First-principles data

GGA-PBEsol predicts that defect chalcopyrite cadmium indium telluride (+0.8% uniaxial strain along [001]) (remark: without LO-TO splitting) has a maximum zone-center phonon frequency (no LO-TO splitting) of 174 cm-1. In experiments on unstrained CdIn2Te4 (I-42m), the highest zone-centre phonon is 169 cm⁻¹ (infrared reflectivity).

GGA-PBEsol gives In2Al2PSb3 [P3m1, No. 156] a volume of 29.5 Å^3/atom.

GGA-PBE predicts that GaAl2N2As [Imm2, No. 44] has a volume of 14.1 Å^3/atom.

GGA-PBE gives Cr2CN [R-3m] (spins alternating (11-20) planes) a density ρ of 6.232 g/cm^3 and a mean nearest-neighbour (NN) spacing of 2.018 Å.